DFT results

We ran LDA on calomel (HgCl) and found that its direction-averaged hole mass mh (harmonic mean) is 0.677 m_0.

We ran PBEsol on CoNa2GeO4 (Pmn21) (magnetic ordering: ferromagnetic) and found that its cell parameter a is 6.383 Å, its unit cell dimension b is 6.226 Å, its c is 5.372 Å, its D_calc is 3.757 g/cm³ and its mean nearest-neighbor separation is 1.921 Å.

We ran PBE on ZnCdPb6Se8 (P2/m) and found that its volume is 27.9 Å³ per atom.

When AlIn3P2As2 (Pmm2) (Pm ordering) is calculated with r2SCAN, the volume is 25.6 Å³ per atom.

When LaH2F (P6/mmm) ([11-20] axis strained uniaxially by +1%) is calculated with PBEsol, the cell parameter a is 4.140 Å, the c is 4.609 Å, the D_calc is 3.858 g/cm³, the mean nearest-neighbor separation is 2.336 Å, the minimum first-shell distance around La is 2.305 Å and the distance from La to its farthest first-shell neighbor is 2.402 Å.

We ran HSE06@PBE on AlInP2 (Cm) and found that its theoretical smallest direct gap is 2.375 eV. When Al0.5In0.5P (alloy, F-43m) is measured, the smallest direct gap is 2.69 eV (film, 5 K).

When ReSnS4 (P2/m) is calculated with rev-vdW-DF2, the volume is 20.1 Å³ per atom.

When TiO2 (Pnma) (under +1.5% shear between [100] and [001]) is calculated with HSE06, the theoretical E_gap is 4.75 eV. In the lab, unstrained TiO2 (phase not stated) shows a band gap of 3.0 eV (bulk).

When KLaHf2O6 (Pmm2) is calculated with PBE, the theoretical smallest direct gap is 3.757 eV.

When ZnMgO2 (R-3m) ((0001)-plane biaxial strain: -1.5%) is calculated with PBEsol, the strain energy Es is 5.227 meV/atom and the half-trace of the in-plane stress tensor (compression negative) is -5.707 GPa.

We ran PBEsol on MoLaKO4 (P4/nmm) and found that its net magnetic moment μ is 0.16 μB/atom.

We ran PBE on SnAu2Cd (F-43m) and found that its electronic density of states near the Fermi level (within about 0.2 eV) is 0.359 states/eV per atom and its average Fermi velocity is 11.53 10⁵ m/s.

When GaCuS2 (I-42d) (in the CuGaSe2 lattice) is calculated with PBEsol, the theoretical E_gap is 0.00 eV. Measurements on unstrained GaCuS2 (chalcopyrite, I-42d) find a band gap of 2.49 eV (direct).

When NiCo2W3 (P-3m1) is calculated with SevenNet-0 (machine-learned potential) (remark: without LO-TO splitting), the top zone-centre optical mode is 257 cm⁻¹.

When LiCrC2O6 (R32) is calculated with LDA, the largest single-site spin moment (m_max) is 2.854 Bohr magnetons.

When Sn2SrPbSe6 (Imm2) is calculated with r2SCAN, the formation energy from the elements is -0.69 eV/atom.

We ran PET-OMat-S (machine-learned potential) on Ni2CoFeB4 (Pmm2) (under +1.5% shear between [100] and [010]) and found that its strain energy Es is 0.812 meV/atom and its shear stress τ is 2.249 GPa.

When SnHfSSe3 (P3m1) is calculated with PBE+D3(BJ), the elastic constant C33 is 38.62 GPa, the elastic constant C44 is 11.34 GPa and the ν_VRH is 0.233.

When WMoSe2Te2 (Pm) (+2% uniaxial strain along [100], other dimensions held) is calculated with LDA, the electronic density of states near the Fermi level (within about 0.4 eV) is 0.335 states/eV per atom.

We ran PBE+D3(BJ) on Ga4TeSe3 (P3m1) ([11-20] axis strained uniaxially by -1.2%) and found that its cell parameter a is 3.854 Å, its c is 16.16 Å, its D_calc is 5.181 g/cm³, its mean nearest-neighbor separation is 2.488 Å, its minimum first-shell distance around Ga is 2.443 Å and its distance from Ga to its farthest first-shell neighbor is 2.620 Å.

We ran PBEsol on W3MoO12 (Amm2) (-3% uniaxial strain along [100]) and found that its volume is 13.8 Å³ per atom.

We ran PBEsol on Ta4ZrC5 (R-3m) and found that its volume is 11.2 Å³ per atom.

When WTe3O12 (Pmm2) is calculated with rVV10 (remark: without LO-TO splitting), the top zone-centre optical mode is 948 cm⁻¹.

When CrCl3 (P3212) is calculated with rVV10, the net magnetic moment μ is 0.75 μB/atom. Experimentally, CrCl3 (R-3) has a saturation moment per atom of 0.72 μB (in a saturating field, magnetometry).

When Sn2GeSi (R3m) is calculated with PBE, the cell parameter a is 4.311 Å, the c is 21.67 Å, the D_calc is 4.830 g/cm³ and the mean nearest-neighbor separation is 2.617 Å.

When AgInTe2 (R-3m) is calculated with PBEsol, the resistivity–mean free path product in the basal plane is 13.29 10⁻¹⁶ Ω m² and the (ρλ)_c is 13.26 10⁻¹⁶ Ω m².

We ran r2SCAN+D3(BJ) on Sb2O3 (Fd-3m) and found that its direction-averaged hole mass mh (harmonic mean) is 2.146 m_0.

When Pt3NiSi4 (I4mm) is calculated with MACE-MPA-0 (machine-learned potential), the formation energy from the elements is -0.55 eV/atom.

We ran Tersoff (force field) on 2H-SiC (P63mc) (started as wurtzite) and found that its relative total energy (P3m1 phase taken as zero) is 0.00 meV/atom.

We ran r2SCAN+D3(BJ)-ATM on TaK3O8 (I-42m) ((001)-plane biaxial strain: -1.5%) and found that its electron band mass is 1.53 m_0.

We ran PBEsol on Ru5W4Ti (P4/mmm) ((001)-plane biaxial strain: +2.4%) and found that its volume is 14.8 Å³ per atom.

When wurtzite GaN (P63mc) is calculated with GFN1-xTB (tight binding), the elastic constant C44 is 42.45 GPa, the ν_VRH is 0.269, the empirical Vickers hardness estimate is 7.985 GPa, the longitudinal sound speed in the polycrystalline material is 5.588 km/s, the polycrystalline shear wave velocity is 3.140 km/s and the ΘD (elastic) is 442.8 K. Measurements on GaN (P63mc) find a C44 of 105 GPa (wurtzite, single crystal, bulk), a Poisson's ratio of 0.18 (single crystal, 298 K), a Knoop hardness of 10.8 GPa (wurtzite, 300 K), a longitudinal speed of sound of 7.8 km/s (from the single-crystal elastic constants), a transverse speed of sound of 4.44 km/s (from the single-crystal elastic constants) and a Debye temperature of 600 K (298 K).